K2CdSe2O6 (R-3m): theory against experiment

Lattice constant a: calculated: DFT (LDA) 5.622 Å; DFT-PBEsol 5.701 Å; DFT-PBE 5.797 Å; DFT-r2SCAN 5.71 Å | lab: 5.697 Å (298 K, diffraction)
Volume: calculated: DFT-r2SCAN 16.12 Å³/atom; PET-OMat-S (machine-learned potential) 17.12 Å³/atom; DFT-PBEsol 16.14 Å³/atom; MACE-MPA-0 (machine-learned potential) 17.16 Å³/atom; DFT (LDA) 15.26 Å³/atom; DFT-HSE06 16.42 Å³/atom; revTPSS 16.56 Å³/atom; DFT-PBE 17.11 Å³/atom; PET-MAD-S 1.6 (machine-learned potential) 16.05 Å³/atom | lab: 16.14 Å³/atom (298 K, diffraction)
Band gap: calculated: mBJ 5.35 eV; DFT-PBE 3.53 eV; HSE06@PBE 5.47 eV; PW91 3.79 eV; DFT (LDA) 3.71 eV; DFT-PBEsol 3.79 eV; revPBE 3.95 eV; DFT-HSE06 5.47 eV; PBE0@PBE 6.13 eV; DFT-r2SCAN 4.48 eV; revTPSS 3.98 eV; PBE+D3(BJ) 4.17 eV | lab: 4.77 eV (powder, UV-vis diffuse reflectance)
Lattice constant c: calculated: DFT (LDA) 18.4 Å; DFT-r2SCAN 18.92 Å; DFT-PBE 19.4 Å; DFT-PBEsol 18.93 Å | lab: 18.949 Å (298 K, diffraction)